At the r2SCAN level, Al4CoPtRu2(110) surface in P4/mmm, #123 (8.4-Å-thick slab) shows a density of states within about 0.2 eV of the Fermi energy of 0.541 states/eV per atom.
According to PET-OMAD-S+D3(BJ) (machine-learned potential), substitutional tin on the antimony site (Sn_Sb) in Al2AsSb in P3m1, #156 (site fraction 1/9) has a ΔE_sub of 1.08 eV.
According to MACE-MPA-0+D3(BJ) (machine-learned potential), substitutional iodine on the selenium site (I_Se) in In2SSe in R3m, #160 (site fraction 1/7) has a ΔE_sub of -0.12 eV.
According to WC, the (100) surface of SrPbHf2O6 in I-42m (8.6 Å film) has a calculated energy gap of 2.90 eV.
According to PBE, TeZn in I-4m2, #119 ((001) biaxial strain, ε_∥ = -1.2%) has a unit cell dimension a of 4.318 angstrom and a c lattice constant of 6.258 angstrom.
At the PBEsol level, V substituting for Mo in TiMoCN in P3m1 (1 in 9) shows a density of states within about 0.4 eV of the Fermi energy of 0.651 states/eV per atom.
At the revPBE level, zinc-blende CdTe(110) surface (9.3-Å-thick slab) (remark: doubtful: it includes the strain energy of another functional's geometry) shows a surface energy of 0.13 J m⁻².
According to PET-MAD-S 1.6 (machine-learned potential), Ga6NbTa in C2/m, #12 has a lowest ω_opt(Γ) (< 0 if imaginary) of 93.67 cm⁻¹.
According to r2SCAN, MoSi6W2(001) surface in C2/m, #12 (8.9-Å-thick slab) has a density of states within about 0.2 eV of the Fermi energy of 0.413 states/eV per atom.
At the r2SCAN level, a neutral aluminum vacancy (V_Al) in AlB3P2Sb2 in Cmm2, #35 (32-atom simulation cell) shows a mean radial displacement of the defect's first coordination shell (positive outward) of -0.243 angstrom and a largest host-atom relaxation distance of 0.379 angstrom.
At the optB88-vdW level, a nanosheet of S4VW in C2/m, #12 (1L) shows an E_vac − E_F of 6.08 eV.
At the PET-OMat-S+D3(BJ) (machine-learned potential) level, I substituting for Cl (site 2 of 3) in Na4AgCl5 in Immm (1 in 15) shows a ΔE_sub of 1.03 eV.
According to PBEsol, the (100) surface of GaAlO3 in Pmn21 (10.7 Å film) has a mean distance to the closest neighbouring atom of 1.737 angstrom, a z_max − z_min of the slab's atomic positions of 10.28 angstrom and a shortest interatomic distance of 1.676 angstrom.
According to HSE06, wurtzite SZn(10-10) surface (13.0-Å-thick slab) has a calculated smallest valence-to-conduction band gap at the same k-point of 3.642 eV. In the lab, bulk SZn (2H, P63mc) shows a band gap of 3.91 eV (2 K, gap at Gamma).
According to r2SCAN, substitutional nitrogen on the carbon site (N_C) (next to 2 Hf and 4 Ta) in C2HfTa in P4/mmm, #123 (25% N doping) has a density of states within about 0.4 eV of the Fermi energy of 0.273 states/eV per atom.
At the PBE+D3(BJ) level, Se2Te2VZr in Pm, #6 shows an average layer-to-layer distance of 6.249 angstrom.
At the PBE level, BaCaO6PbW in I-4, #82 shows a ΔH_f of -2.41 eV/atom.
According to PBE, substitutional indium on the magnesium site (In_Mg) (next to 1 Se and 3 Te) in Mg3SeTe2 in P63mc, #186 (site fraction 1/18) (remark: doubtful) has a total spin magnetic moment of the cell of 0.334 μ_B and a highest spin moment of any atom of 0.076 μ_B.
According to RPBE, zinc-blende GeSi(110) surface (9.9 Å slab, dangling bonds saturated with H) has an ionisation energy of 4.54 eV.
At the PBE+D3(BJ) level, a nanosheet of CdI2 in R3m, #160 (2-layer-thick film) shows a directionally averaged hole effective mass (harmonic mean) of 0.631 m₀.
At the PBEsol level, a nanosheet of Al8SSe3Te4 (remark: doubtful: the cell and its end members may not have kept one structure) shows a mixing energy relative to isostructural Al2TeSe and Al2TeS sheets of -0.619 meV atom⁻¹.
At the r2SCAN level, α-Al shows an average volume per atom of 15.9 Å^3/atom. As measured, it has a volume of 16.60 Å³/atom (diffraction).
According to PET-OMat-S (machine-learned potential), substitutional bismuth on the niobium site (Bi_Nb) (next to 2 C and 4 N) in CHf2N3Nb2 in Pm, #6 (site fraction 1/8) has a ΔE_sub of 6.00 eV.
At the GLLB-SC level, 4H-CSi(10-10) surface (5.3 Å slab, dangling bonds saturated with H) shows a calculated energy gap of 5.01 eV. Experiment gives bulk CSi (4H, P63mc) a band gap of 3.1 eV (298 K).